Zn3Se2Cl2 (space group P-4m2)
functional: HSE06
computed lowest direct bandgap: 3.24 eV
ρ: 3.98 g cm⁻³
formation energy with respect to competing phases: 8 meV per atom

graftonite Fe$_3$(PO$_4$)$_2$
functional: r2SCAN+U
computed lowest direct bandgap: 3.11 eV

trigonal indium selenide (In$_2$Se$_3$) (space group P-3m1)
functional: HSE06
computed lowest direct bandgap: 1.16 eV
observed: In2Se3 (phase not stated): smallest direct gap 1.42 eV (direct)

orthorhombic BaPdP$_2$O$_7$ (space group Pnma)
functional: HSE06
computed lowest direct bandgap: 2.66 eV
bandgap calculated with spin–orbit coupling (SOC): 2.67 eV

Ba4PtBi2 (space group I-42d)
functional: HSE06
computed lowest direct bandgap: 0.92 eV

triclinic zirconium tungsten oxide (ZrWO$_5$) (space group P-1)
functional: r2SCANh
computed lowest direct bandgap: 4.22 eV
bandgap calculated with spin–orbit coupling (SOC): 3.99 eV
ρ: 6.90 g cm⁻³
formation energy with respect to competing phases: 39 meV per atom

HgGeS (space group Imm2)
functional: HSE06
computed lowest direct bandgap: 0.45 eV

InNbI3 (space group P-1)
functional: HSE06
computed lowest direct bandgap: 0.76 eV

orthorhombic zinc nickel oxide (Zn$_3$NiO$_4$) (space group Cmc2$_1$)
functional: r2SCAN+U
computed lowest direct bandgap: 1.01 eV

orthorhombic Sb$_2$SiO$_5$ (space group Cmc2$_1$)
functional: r2SCAN+rVV10
computed lowest direct bandgap: 3.65 eV

tetragonal gallium aluminum nitride (GaAl$_2$N$_3$) (space group I-4m2)
functional: HSE06
computed lowest direct bandgap: 4.58 eV
bandgap calculated with spin–orbit coupling (SOC): 4.45 eV
ρ: 4.28 g cm⁻³
formation energy with respect to competing phases: 23 meV per atom
observed: GaAl2N3 (alloy, P63mc): band gap 4.87 eV (film, optical transmittance and reflectance)

cubic intermetallic MgNbRuIn (space group F-43m)
functional: HSE06
computed lowest direct bandgap: 1.51 eV

monoclinic Tl$_5$SrTiVS$_8$ (space group P2)
functional: HSE06
computed lowest direct bandgap: 2.42 eV
bandgap calculated with spin–orbit coupling (SOC): 2.28 eV

trigonal calcium beryllium phosphide (CaBe$_2$P$_2$) (space group P-3m1)
functional: r2SCAN
computed lowest direct bandgap: 1.75 eV

orthorhombic hafnium zirconium tantalum oxide (HfZr$_2$Ta$_2$O$_{11}$) (space group Pnma)
functional: HSE06
computed lowest direct bandgap: 3.90 eV

hexagonal rubidium niobium sulfide (RbNbS$_2$) (space group P-6m2)
functional: HSE06
computed lowest direct bandgap: 1.40 eV

cubic zinc niobium selenide (ZnNb$_4$Se$_8$) (space group F-43m)
functional: HSE06
computed lowest direct bandgap: 0.60 eV

orthorhombic NH$_4$LiZnBr$_4$ (space group Pna2$_1$)
functional: HSE06
computed lowest direct bandgap: 5.28 eV

monoclinic terbium gallium oxide (Tb$_4$Ga$_2$O$_9$) (space group P2$_1$/c)
functional: HSE06
remark: 4f levels left out
computed lowest direct bandgap: 5.08 eV

triclinic mercury molybdenum oxide (Hg$_8$Mo$_3$O$_{13}$) (space group P-1)
functional: HSE06
computed lowest direct bandgap: 2.30 eV
bandgap calculated with spin–orbit coupling (SOC): 2.13 eV

monoclinic lithium lanthanum fluoride (Li$_3$LaF$_6$) (space group P2$_1$/m)
functional: r2SCAN+U
computed lowest direct bandgap: 6.95 eV

Y2S3 (space group P63/m)
functional: HSE06
computed lowest direct bandgap: 2.66 eV
observed: Y2S3 (monoclinic, P21/m): band gap 2.58 eV

hexagonal ScHS (space group P-6m2)
functional: HSE06
computed lowest direct bandgap: 1.71 eV

orthorhombic strontium zinc antimonide (SrZn$_2$Sb$_2$) (space group Pnma)
functional: r2SCAN+rVV10
computed lowest direct bandgap: 0.39 eV
observed: SrZn2Sb2 (P-3m1): band gap 0.27 eV (polycrystal, thermal gap from the Seebeck maximum)